DFT results

* LiGaGe (space group P63mc): DFT-r2SCAN computed bandgap energy 0.00 eV
* GeCoSi (space group F-43m): vdW-DF-cx computed bandgap energy 0.00 eV
* rock-salt LaTe (space group Fm-3m): DFT-r2SCAN electron-phonon mass enhancement parameter λ 0.497, electron mean free path at 300 K 4.873 nm
* PbSiGe2 (space group P-4m2): DFT-PBEsol near-Fermi-level density of states (DOS, window half-width ≈ 0.2 eV) 0.099 states/eV per atom, Voigt–Reuss–Hill shear modulus 30.36 GPa, aggregate Young's modulus Y (VRH) 77.16 GPa, elastic stiffness coefficient c11 101.1 GPa, elastic stiffness coefficient c12 27.14 GPa, elastic stiffness coefficient c13 40.68 GPa
* AlB2-type ZrB2 (space group P6/mmm), -1% biaxial strain in the (10-10) plane: MACE-MPA-0 (machine-learned potential) mean atomic volume 10.3 A^3/atom [experiment: unstrained ZrB2 (P6/mmm): volume = 10.18 Å³/atom (diffraction)]
* MgTe2 (space group Pa-3), on the lattice of RuTe2: DFT-HSE06 (remark: doubtful: the step to a band edge, which was taken from another method's bands, may not hold here) computed bandgap energy 0.70 eV
* TiSiO4 (space group F-43m): DFT-PBEsol Voigt–Reuss–Hill shear modulus 25.58 GPa, aggregate Young's modulus Y (VRH) 71.49 GPa, Poisson's ratio νH in the Hill approximation 0.397, polycrystalline P-wave velocity 8.935 km/s, transverse sound velocity vt of the polycrystalline aggregate 3.689 km/s
* Heusler LiNi2Sn: PET-OMat-S (machine-learned potential) Voigt–Reuss–Hill shear modulus 22.33 GPa, aggregate Young's modulus Y (VRH) 62.77 GPa, elastic stiffness coefficient c11 112.2 GPa, elastic stiffness coefficient c12 110.2 GPa, elastic stiffness coefficient c44 69.60 GPa, Poisson's ratio νH in the Hill approximation 0.406
* zinc-blende InP (space group F-43m), +0.75% biaxial strain in the (111) plane: PBEsol on HSE06 bands + spin-orbit coupling electron mobility averaged over all directions at 300 K 3896 cm² V⁻¹ s⁻¹, average in-plane electron mobility at 300 K (strain plane) 3914 cm² V⁻¹ s⁻¹, electron mobility μe normal to the strain plane at 300 K 3860 cm² V⁻¹ s⁻¹, hole mobility μh at 300 K (averaged over directions) 237.5 cm² V⁻¹ s⁻¹, mean mobility of holes parallel to the strained plane at 300 K 113.2 cm² V⁻¹ s⁻¹, hole mobility perpendicular to the strained plane at 300 K 486.2 cm² V⁻¹ s⁻¹ [experiment: unstrained InP (F-43m): hole mobility = 150 cm²/(V s) (295 K); unstrained InP (sphalerite, F-43m): electron mobility = 4600 cm²/(V s) (298 K)]
* cubic perovskite CsCaF3, at 6 GPa: DFT-HSE06 computed bandgap energy 9.86 eV
* B2PSb (space group R3m): MACE-MPA-0+D3(BJ) (machine-learned potential) lowest optical-branch frequency at the BZ center (negative for an imaginary mode) 123.2 1/cm
* Zr2TaSbN4 (space group P-6m2): MACE-MPA-0 (machine-learned potential) lowest optical-branch frequency at the BZ center (negative for an imaginary mode) -75.52 1/cm
* TaRuCN (space group P3m1): DFT-PBEsol mass per unit volume 10.24 g/cm³, mean distance to the closest neighbouring atom 1.989 Å, length of lattice vector a 3.309 Å, lattice constant c 5.267 Å, Ru-site bond length averaged over the 4 nearest neighbours 1.980 Å
* SbI (space group P63/mmc): DFT-r2SCAN mean atomic volume 31.4 A^3/atom
* TaNbMo (space group I4mm): DFT-PBEsol mass per unit volume 12.25 g/cm³, mean distance to the closest neighbouring atom 2.754 Å, length of lattice vector a 3.205 Å, lattice constant c 9.757 Å, Nb-site bond length averaged over the 14 nearest neighbours 2.980 Å
* 4H-ZnS (space group P63mc): PBE+D3 hole eff. mass (directional harmonic avg.) 0.400 mₑ [experiment: ZnS (wurtzite, P63mc): hole mass = 0.6 m_e]
* RuNiAl2 (space group Fm-3m): DFT-r2SCAN mean atomic volume 12.5 A^3/atom
* TiHfCN (space group P4/mmm): DFT (LDA) (remark: without LO-TO splitting) maximum zone-center phonon frequency (no LO-TO splitting) 666 1/cm
* TaMo3 (space group Cmmm): PET-OMAD-S (machine-learned potential) mean atomic volume 15.8 A^3/atom
* cuprite (Cu2O), at 4 GPa: DFT (LDA) hole eff. mass (directional harmonic avg.) 0.340 mₑ [experiment: Cu2O (cuprite, Pn-3m) at ambient pressure: hole mass = 0.7 m_e (single crystal, 1.2 K, magneto-absorption up to 32 T with exciton level fit)]
* InGa3Sb4 (space group P-43m): HSEsol (remark: doubtful: it includes the strain energy of another functional's geometry) ΔE_mix vs. F-43m GaSb and F-43m InSb 15.18 meV atom⁻¹
* NbW3 (space group Pm-3m): PET-OMAD-S (machine-learned potential) (remark: doubtful: the cell is unstable against strain in DFT) elastic stiffness coefficient c11 58.30 GPa, elastic stiffness coefficient c12 345.4 GPa, elastic stiffness coefficient c44 -71.78 GPa
* CaMg2Bi2 (space group P-3m1), at 2 GPa: DFT-PBEsol computed direct gap Eg,dir 0.685 eV
* B2 MgAg (space group Pm-3m): DFT-PBEsol near-Fermi-level density of states (DOS, window half-width ≈ 0.4 eV) 0.284 states/eV per atom